Formula; Symmetry; System; Method; Remark; Result; experiment
CaFe2Al3; P4/mmm; under +2.25% shear between [110] and [001]; r²SCAN+SOC; -; "electronic DOS in a window of about ±0.2 eV centered on the Fermi energy 0.510 states/eV per atom; largest on-site spin moment 2.390 μ_B; largest single-atom μ_orb (magnitude) 0.063 μ_B"; -
CuAuSn; I4/mmm; -; MS0; -; electronic DOS in a window of about ±0.2 eV centered on the Fermi energy 0.273 states/eV per atom; -
ScTiIr; P-62m; -; WC; -; electronic DOS in a window of about ±0.2 eV centered on the Fermi energy 1.220 states/eV per atom; -
NbIrAgAl; F-43m; -; r²SCAN; -; "electronic DOS in a window of about ±0.2 eV centered on the Fermi energy 0.282 states/eV per atom; mean Fermi speed 1.734 10⁵ m/s"; -
Hf3Mn2In; Cmmm; -; r²SCAN+rVV10; doubtful: a missing or small moment may come from starting with too little spin, or none; electronic DOS in a window of about ±0.2 eV centered on the Fermi energy 0.683 states/eV per atom; -
Pd3Pt3GeSi2; P-6; -; HSE; -; electronic DOS in a window of about ±0.2 eV centered on the Fermi energy 0.148 states/eV per atom; -
CdV2Te4; C2/m; -; GGA-PBEsol; -; "electronic DOS in a window of about ±0.2 eV centered on the Fermi energy 0.293 states/eV per atom; spin polarisation near the Fermi level 72.77 %; largest on-site spin moment 1.992 μ_B"; -
MnIrCoGe; F-43m; -; r²SCAN-L; -; "electronic DOS in a window of about ±0.2 eV centered on the Fermi energy 0.268 states/eV per atom; mean Fermi speed 5.847 10⁵ m/s; spin polarisation near the Fermi level 93.46 %; largest on-site spin moment 3.417 μ_B"; -
Cu2STe; P-4m2; -; GGA-PBEsol; -; "electronic DOS in a window of about ±0.2 eV centered on the Fermi energy 0.585 states/eV per atom; mean Fermi speed 4.937 10⁵ m/s"; -
La3Zn2; Immm; -; LAK; -; electronic DOS in a window of about ±0.2 eV centered on the Fermi energy 1.157 states/eV per atom; -
Au2Zn3; R-3m; on the lattice of Pd2Zn3; GGA-PBEsol; -; electronic DOS in a window of about ±0.2 eV centered on the Fermi energy 0.215 states/eV per atom; -
Zr2RuVN4; P3m1; in the Zr2NbVN4 lattice; vdW-DF; -; electronic DOS in a window of about ±0.2 eV centered on the Fermi energy 0.568 states/eV per atom; -
MgB; R-3m; -; rev-vdW-DF2; -; "electronic DOS in a window of about ±0.2 eV centered on the Fermi energy 0.225 states/eV per atom; mean Fermi speed 7.621 10⁵ m/s"; -
MgYNi2Bi2; P-3m1; -; HSE; -; "electronic DOS in a window of about ±0.2 eV centered on the Fermi energy 0.326 states/eV per atom; polycrystalline shear modulus in the Voigt-Reuss-Hill approximation 30.61 GPa; E_VRH 81.90 GPa; elastic constant C11 143.7 GPa; elastic constant C12 81.78 GPa; elastic constant C13 52.72 GPa"; -
BaLaTe2; R-3m; -; MS2; -; "electronic DOS in a window of about ±0.2 eV centered on the Fermi energy 0.497 states/eV per atom; mean Fermi speed 5.394 10⁵ m/s"; -
HfRhPtGa; I-4m2; -; HSE; -; electronic DOS in a window of about ±0.2 eV centered on the Fermi energy 0.098 states/eV per atom; -
RuCuZn; P4/nmm; on the lattice of RuCuAl; HSE; -; electronic DOS in a window of about ±0.2 eV centered on the Fermi energy 0.207 states/eV per atom; -
Ru5Ge; P2/m; +2% uniaxial strain along [010], other dimensions held; r²SCAN+SOC; -; "electronic DOS in a window of about ±0.2 eV centered on the Fermi energy 1.051 states/eV per atom; strain energy 6.650 meV atom⁻¹; longitudinal stress in uniaxial tension (+) or compression (−) 7.588 GPa"; -
PtIn2; Fm-3m; -1.2% biaxial strain parallel to (111); r²SCAN; -; "electronic DOS in a window of about ±0.2 eV centered on the Fermi energy 0.361 states/eV per atom; mean Fermi speed 11.89 10⁵ m/s; strain energy 3.073 meV atom⁻¹; average of the two in-plane principal stresses (tension taken as positive) -1.726 GPa"; -
ZrPbTe; P4/nmm; on the lattice of ZrGeTe; r²SCAN; -; electronic DOS in a window of about ±0.2 eV centered on the Fermi energy 0.272 states/eV per atom; -
TiTa2Nb3; P4/mmm; -; r²SCAN+SOC; -; electronic DOS in a window of about ±0.2 eV centered on the Fermi energy 1.623 states/eV per atom; -
PdAu2Zn2; R-3m; pressure: 3 GPa; r²SCAN; -; electronic DOS in a window of about ±0.2 eV centered on the Fermi energy 0.207 states/eV per atom; -
YWO4; Cmmm; -; GGA-PBEsol; doubtful: a missing or small moment may come from starting with too little spin, or none; electronic DOS in a window of about ±0.2 eV centered on the Fermi energy 0.424 states/eV per atom; -
Co2FeSi; Fm-3m; +0.75% biaxial strain in the (001) plane; rSCAN; -; "electronic DOS in a window of about ±0.2 eV centered on the Fermi energy 0.202 states/eV per atom; mean Fermi speed 8.051 10⁵ m/s; spin polarisation near the Fermi level 43.03 %; largest on-site spin moment 3.100 μ_B"; unstrained Co2FeSi (L2_1 full Heusler, Fm-3m): ordered moment 2.6 μB (for Fe, 300 K, XMCD at L2)
Li5Pd; P-62m; -; optB88-vdW; -; electronic DOS in a window of about ±0.2 eV centered on the Fermi energy 0.340 states/eV per atom; -
Ba2CaAu; Amm2; -; HSE; -; "electronic DOS in a window of about ±0.2 eV centered on the Fermi energy 0.753 states/eV per atom; mean Fermi speed 3.391 10⁵ m/s"; -
Nb; Fddd; at 9 GPa; HISS; -; "electronic DOS in a window of about ±0.2 eV centered on the Fermi energy 0.826 states/eV per atom; mean Fermi speed 6.779 10⁵ m/s"; -
ZnRuGa; Pmmm; on the lattice of MgRuGa; SOGGA; -; "electronic DOS in a window of about ±0.2 eV centered on the Fermi energy 0.545 states/eV per atom; mean Fermi speed 5.236 10⁵ m/s; polarization-averaged intraband plasma energy 5.474 eV; orientation-averaged ρλ product 11.45 10⁻¹⁶ Ω m²"; -
YTa2Ge2; I4/mmm; -; mBEEF; -; electronic DOS in a window of about ±0.2 eV centered on the Fermi energy 0.278 states/eV per atom; -
corundum V2O3; R-3c; -3% biaxial strain parallel to (10-10); LDA; -; "electronic DOS in a window of about ±0.2 eV centered on the Fermi energy 0.880 states/eV per atom; spin polarisation near the Fermi level -0.11 %; largest on-site spin moment 0.501 μ_B"; unstrained V2O3 (R-3c): ordered moment 1.2 μB (for V)
CaAg2; Imma; -; r²SCAN; -; "electronic DOS in a window of about ±0.2 eV centered on the Fermi energy 0.363 states/eV per atom; polarization-averaged intraband plasma energy 5.243 eV; orientation-averaged ρλ product 15.34 10⁻¹⁶ Ω m²"; -
La4AlGa3; Cm; -; vdW-DF3-opt1; -; electronic DOS in a window of about ±0.2 eV centered on the Fermi energy 1.053 states/eV per atom; -